r²SCAN predicts that Sc4Nb4C3N5 (R-3m, no. 166) has a total magnetic moment per atom of 0.00 μ_B/atom.
r²SCAN gives a (101)-oriented surface of LiNiPdSb (P4/nmm, no. 129) (spin polarization neglected) (remark: perhaps lowered by a distortion) a surface energy γ of 0.92 J/m2.
r²SCAN predicts that a (0001)-oriented surface of Ca2BN2Cl (R-3m, no. 166) has a surface energy γ of 0.58 J/m2.
r2SCAN+U predicts that Zn6NiO8 (Fm-3m, no. 225) has an E_f of -1.46 eV atom⁻¹.
r2SCAN+D4 gives Ge2Bi2Po3Te2 (P-3m1, no. 164) a K0 of 32 GPa.
HSE predicts that HfB2O5 (P21) has a calculated Eg of 6.18 eV.
GGA-PBEsol predicts that the (101) surface of Ti2Pt2AlSb (I-42d) has a surface energy γ of 1.93 J/m2.
HSE gives NaBiO3 (R3c, no. 161) a total magnetic moment per atom of 0.00 μ_B/atom.
r²SCAN predicts that RuOsGa2Al2 (P4/mmm, no. 123) has a K0 of 196 GPa.
r²SCAN predicts that a (111)-oriented surface of Sc2InS4 (Fd-3m, no. 227) has a surface energy γ of 0.45 J/m2.
r²SCAN gives a (01-12)-oriented surface of Al7O3N5 (R3m, no. 160) (remark: may be polar) a surface energy γ of 2.40 J/m2.
G₀W₀@r2SCAN predicts that BaCa2 (P-3m1, no. 164) (start: r²SCAN) has a hot-electron lifetime at 2 eV (G0W0) of 2.5 fs, an inelastic mean free path (IMFP) of 2 eV electrons from G₀W₀ of 0.9 nm, a G0W0 hole lifetime at 2 eV of 1.3 fs, a hole IMFP at 2 eV (G0W0) of 0.8 nm and an inelastic mean free path (IMFP) of 5 eV electrons from G₀W₀ of 0.2 nm.
r²SCAN gives Li4CoH4 (I4/m, no. 87) a shear modulus of 36 GPa and an elastic modulus of 85 GPa.
r²SCAN gives Ir2HgZnIn4 (P42/m) (temperature: 300) a c-axis κ_lat at 300 K from first-principles Boltzmann transport (r²SCAN) of 1.92 W/m-K.
r²SCAN gives ScZr3CN3 (Pm-3m, no. 221) a shear modulus of 183 GPa and an elastic modulus of 441 GPa.
r2SCAN+U predicts that CuMnPt2O7 (P-1, no. 2) (remark: the magnetic order is undecided) has a maximum local moment m_max of 2.64 μ_B, a magnetization of 0.20 T and an energetic preference for ferromagnetism over the lowest-lying alternative ordering of -17 meV per magnetic atom.
r2SCAN+rVV10 predicts that LuTiN2 (P4/nmm, no. 129) has a volume of 11.3 A^3/atom.
r²SCAN predicts that hexagonal Ti5Si3 has a volume of 15.3 A^3/atom. Experimentally, it has a volume of 15.57 Å³/atom (diffraction).
r²SCAN predicts that a (112)-oriented surface of ScPtAl (Pnma, no. 62) has a surface energy γ of 1.66 J/m2.
GGA-PBEsol predicts that Y2NiRh (Fm-3m) has a volume of 19.0 A^3/atom.
r²SCAN predicts that Ti2PoO6 (Pbcn, no. 60) (gap: own, wavelength: 589, thickness: 500) has a calculated absorption onset offset E_onset − Eg of 0.13 eV, an index of refraction at 589 nm of 2.66 and a Δn(589 nm) of 0.177.
r2SCAN+rVV10 gives MnAl2Sb2Te (P3m1, no. 156) a shear modulus of 23 GPa and an elastic modulus of 60 GPa.
r2SCAN+DMFT at 600 K with no U on the anions and a fixed double counting, paramagnetic, from the conductivity under 0.5 eV gives Li2Ba3Fe4As6 (Fmmm, no. 69) (double counting: fixed, bands: r2scan, kelvin: 600, wavelength: 5000) a ħω_p (DMFT, σ(ω) integrated from 0 to 0.5 eV) of 2.41 eV.
GGA-PBEsol gives Y2PtO5 (C2/m, no. 12) a shear modulus of 51 GPa and an elastic modulus of 136 GPa.
HSE gives NaTa3Ir3CuSnGeSb2 (R3m, no. 160) a calculated Eg of 1.08 eV.
r²SCAN gives Al2Si7C7N2 (Pmn21) an ion-clamped dielectric constant (r²SCAN) of 5.98.
r²SCAN predicts that LiCa5BiS2F10 (I4mm, no. 107) has an E_f of -3.52 eV atom⁻¹.
HSE predicts that ScSbO4 (P2_1/c, no. 14) has a calculated smallest direct gap of 4.09 eV.
QSGW with the vertex gives GaSiSe (R-3m, no. 166) a QP energy gap at the vertex-corrected QSGW level of 2.06 eV and an Eg^dir (QSGW + vertex) of 2.06 eV.
Boltzmann equation in r2SCAN+rVV10 gives MgAlAsSe (R3m, no. 160) (temperature: 300) a κl,avg (300 K, phonon BTE, r2SCAN) of 27.35 W/m-K, a minimum over directions of the lattice thermal conductivity (LTC) at 300 K using r²SCAN with a dispersion correction of 20.7 W/m-K, a max-to-min anisotropy ratio of the phonon thermal conductivity at 300 K from r²SCAN BTE calculations of 1.48, a ⟨Γ/ω⟩ (phonon BTE, r2SCAN, 300 K) of 0.49 % and a fractional contribution of intermode tunnelling to κph at T = 300 K from the phonon Boltzmann equation in r2SCAN of 0.26 %.
HSE gives KNaScInO4 (R3m) a calculated smallest direct gap of 4.24 eV.
r²SCAN gives Cu14Zn9Si3 (R3m, no. 160) a shear modulus of 60 GPa and an elastic modulus of 156 GPa.